| compound | symmetry | system | method | remark | result | expt. |
|---|---|---|---|---|---|---|
| TiHf2Nb3C3 | R3 | - | PBEsol | - | formation energy -0.6 eV/atom | - |
| GdGaO3 (gadolinium orthogallate) | C2/m | - | SevenNet-0 (machine-learned potential) | - | volume 13 Å³/atom | - |
| Sr4BiAs | Cmcm | - | r²SCAN | - | density 4.824 g/cm³; mean distance to the nearest neighbour 3.294 Å; lattice constant a 7.058 Å; lattice constant b 17.45 Å; lattice constant c 7.091 Å; mean distance from the Bi site to its 9 nearest neighbours 3.515 Å | - |
| Mn2AlGe | I4mm | +1% uniaxial strain along [110] | r²SCAN | - | mean Fermi velocity 2.063 10⁵ m/s; energy relative to the unstrained cell 1.047 meV/atom; uniaxial stress, positive in tension 2.576 GPa | - |
| Na2MgSnSe4 | I-4 | at a pressure of 1 GPa | optB86b-vdW | doubtful: it relaxed to a cell whose proportions differ from the given one's by over 8% | calculated smallest direct gap 1.504 eV | - |
| CdHfZn | I4mm | - | PBEsol | - | resistivity at 300 K 16 μΩ cm | - |
| RbPbIrH6 | P3m1 | - | PBEsol | - | formation energy -0.2 eV/atom | - |
| Sr2AgAl | C2 | - | rMS-RPBEl | - | volume 34 Å³/atom | - |
| zinc-blende Si0.5Ge0.5 | F-43m | under uniaxial strain of +0.75% in the [110] direction | SevenNet-l3i5 (machine-learned potential) | - | energy relative to the unstrained cell 0.406 meV/atom; uniaxial stress, positive in tension 0.790 GPa | - |
| ScZn3InO6 | R3m | - | MACE-MPA-0 (machine-learned potential) | - | elastic constant C44 42.01 GPa; Poisson's ratio (Hill average) 0.340; longitudinal speed of sound in a polycrystal 6.014 km/s; transverse speed of sound in a polycrystal 2.959 km/s; elastic Debye temperature 421.6 K | - |
| ordered Ta0.5Nb0.5Co3Al2 | I4/mmm | - | HSE06 | - | density of states within about 0.4 eV of the Fermi level 0.342 states/eV per atom | - |
| ordered ZnSi0.5Ge0.5Se3 | R3 | - | HSE06+D3(BJ) | - | calculated band gap 1.0 eV | - |
| CsNa2RhCl6 | R-3 | at a pressure of 6 GPa | SevenNet-0 (machine-learned potential) | - | lowest optical phonon at the zone centre (negative if imaginary) 52.21 cm⁻¹ | - |
| SnSi3O8 | Cmmm | on the lattice of GeSi3O8 | PBEsol0 | - | calculated band gap 7.4 eV | - |
| Sr2Pt2GaGe | P4mm | - | optB88-vdW | - | density of states within about 0.2 eV of the Fermi level 0.685 states/eV per atom | - |
| Cu3Au-type NbIr3 | - | biaxial ε∥ = +2.25%, (001) plane | r²SCAN | - | density of states within about 0.2 eV of the Fermi level 0.376 states/eV per atom; mean Fermi velocity 6.211 10⁵ m/s; energy relative to the unstrained cell 26.82 meV/atom; mean in-plane stress, positive in tension 12.29 GPa | - |
| TiSnPtS6 | R3 | at a pressure of 2 GPa | HSE06+D3(BJ) | - | volume 19 Å³/atom | - |
| Ti4NbMo3C4 | R3m | - | r2SCAN+SOC | - | formation energy -0.5 eV/atom | - |
| PbHfO3 | R3m | - | HSE06 | - | calculated smallest direct gap 4.094 eV | PbHfO3 (perovskite, Pbam): band gap 3.4 eV (optical measurement) |
| LaLuSe3 | Pnma | - | r²SCAN | - | formation energy -2.2 eV/atom | - |
| CuZnBi | F-43m | - | HSE06 | - | bulk modulus 69 GPa | - |
| Ga2NAs | R3m | at a pressure of 12 GPa | r²SCAN | - | resistivity from phonons at 300 K (in the basal plane) 35.81 μΩ cm; resistivity from phonons at 300 K (along c) 67.14 μΩ cm; electron-phonon coupling constant λ 0.238; electrons' mean free path at 300 K 14.95 nm | - |
| ordered Sn0.25Ge0.25Si0.5O2 | P2/m | - | r2SCAN+rVV10 | - | electron effective mass 0.33 m_e | - |
| ordered Be2Ge0.5Sn0.5 | R-3m | - | r²SCAN | - | volume 15 Å³/atom | - |